MgZnO2 (space group P-4m2), (100) surface, 8.1 Å film by HISS => theoretical bandgap 4.42 eV; vs measured: MgZnO2 (alloy, P63mc): band gap 4.5 eV (film)
SnIrFe6 (space group C2/m, #12) by PBEsol+DMFT => theoretical bandgap 0.00 eV
RuPt2Al4 (space group R-3m), (10-11) surface, 10.8 Å film by hybrid DFT (HSE06) => theoretical bandgap 0.00 eV
LaZrSi (space group P4/nmm), (100) surface, 8.5 Å film by DFT (r2SCAN) => theoretical bandgap 0.00 eV
HfScTe4 (space group P2/m, #10), nanosheet, N = 2 layers by HSE12 => theoretical bandgap 0.00 eV
CdZn4SSe4 (space group I-4m2) by hybrid DFT (HSE06) => theoretical bandgap 2.15 eV
RhAl8 (space group I4/mmm), (100) surface, 4.2 Å film by r²SCAN+SOC => theoretical bandgap 0.00 eV
Ga2Al3As2Sb3 (space group R3m), (11-20) surface, 4.2 Å film by HSE12s => theoretical bandgap 2.06 eV
RuIr3 (space group P63/mmc), (10-11) surface, 9.6 Å film by r²SCAN+SOC => theoretical bandgap 0.00 eV
In2SeS (space group Pmn2_1, #31), (110) face, t_film = 7.6 Å by DFT (r2SCAN) => theoretical bandgap 1.15 eV
SrAuBiSe3 (space group P21/m) by hybrid DFT (HSE06) => theoretical bandgap 0.00 eV
Ca2H3Cl (space group P-3m1, #164) by hybrid DFT (HSE06) => theoretical bandgap 2.55 eV
Pt5W (space group R32, #155), (10-10) face, t_film = 6.9 Å by hybrid DFT (HSE06) => theoretical bandgap 0.00 eV
HgRh2Pd2La (space group Imm2, #44) by hybrid DFT (HSE06) => theoretical bandgap 0.00 eV
YSiO (space group R-3m, #166), (11-20) face, t_film = 5.6 Å by DFT (r2SCAN) => theoretical bandgap 0.00 eV
Na2MoF6 (space group P-31m) by DFT (r2SCAN) (remark: doubtful) => theoretical bandgap 0.00 eV
Cu2Au7 (space group P-62m, #189), (10-10) face, t_film = 6.7 Å by BEEF-vdW => theoretical bandgap 0.00 eV
PbO2 (space group Pnnm, #58) by hybrid DFT (HSE06) (remark: doubtful: the gap is so narrow that the bands may be crossed or inverted) => theoretical bandgap 0.10 eV; vs measured: PbO2 (β, P42/mnm): optical gap 1.7 eV
La3SeO3 (space group R-3, #148) by hybrid DFT (HSE06) => theoretical bandgap 0.72 eV
CsScGeBr6 (space group P312) by hybrid DFT (HSE06) => theoretical bandgap 3.89 eV
HfZr2S6 (space group P-3m1) by hybrid DFT (HSE06) (remark: doubtful: the cells may differ in a second way, such as a distortion that only some of them made, so their differences needn't come from the stated change) => theoretical bandgap 0.65 eV
YLuO4 (space group Cm, #8), (010) face, t_film = 9.1 Å by TM (remark: doubtful: the run may have ended in a false, metastable or unconverged electronic or spin state) => theoretical bandgap 1.59 eV
Hg2MgSe2S (space group P1, #1) by optB88-vdW (remark: doubtful: the gap is so narrow that the bands may be crossed or inverted) => theoretical bandgap 0.06 eV
Sn4Au3, slab cut parallel to the (100) plane, ~8 Å thick, indexed on the ordered crystal's axes by MVS => theoretical bandgap 0.00 eV
Hg3ZnTe4 (space group I-42m), (100) surface, 6.4 Å film by DFT (r2SCAN) (remark: doubtful: the cells may differ in a second way, such as a distortion that only some of them made, so their differences needn't come from the stated change) => theoretical bandgap 1.41 eV
Sr5CaSSe3Te2 (space group Cm) by DFT (PBEsol) => theoretical bandgap 1.63 eV
AlAuTa2 (space group P4mm, #99), (110) face, t_film = 10.1 Å by HSEsol => theoretical bandgap 0.00 eV
BiCuO3, slab cut parallel to the (100) plane, ~10 Å thick, indexed on the ordered crystal's axes by DFT (PBEsol) => theoretical bandgap 0.00 eV
Mg2Y2Rh4SnSi3 (space group Cm) by DFT (PBEsol) => theoretical bandgap 0.00 eV
MgMnSi (space group P4/nmm), (100) surface, 7.6 Å film by HSEsol => theoretical bandgap 0.00 eV
BaSrAu6Ga4 (space group P6/mmm) by hybrid DFT (HSE06) => theoretical bandgap 0.00 eV
SrMgZn (space group P4/nmm), (100) surface, 9.0 Å film by hybrid DFT (HSE06) => theoretical bandgap 0.00 eV